First-principles data

TlZnGaBr4 [P21/m]; r2SCAN+rVV10; volume 30.7 Å^3/atom
Nd2Ir7 [R-3m]; DFT (r2SCAN); volume 17.9 Å^3/atom
tetragonal Pd2NiMn [#139]; DFT (r2SCAN); volume 13.8 Å^3/atom
monoclinic InBa2F8 [#12]; DFT (r2SCAN); volume 15.2 Å^3/atom
Sc2Co3Ir [R-3m]; DFT (r2SCAN); volume 14.5 Å^3/atom
ZnInON [Pca21]; DFT (r2SCAN); volume 13.7 Å^3/atom
rhombohedral Cu12Ni5La2 [#166]; DFT (r2SCAN); volume 13.6 Å^3/atom
Mo4Cr2Al3C3 [C2/c]; DFT (r2SCAN); volume 12.8 Å^3/atom
rhombohedral VPbNa2Cl6 [#146]; r2SCAN+U+rVV10; volume 24.9 Å^3/atom
Sr3Mg2Al9 [Immm]; DFT (r2SCAN); volume 22.9 Å^3/atom
CeYBr6 [C2/m]; r2SCAN+rVV10; volume 34.9 Å^3/atom
tetragonal C4H12BrN [#129]; r2SCAN+rVV10; volume 8.5 Å^3/atom; vs expt.: volume 8.89 Å³/atom (150 K, diffraction)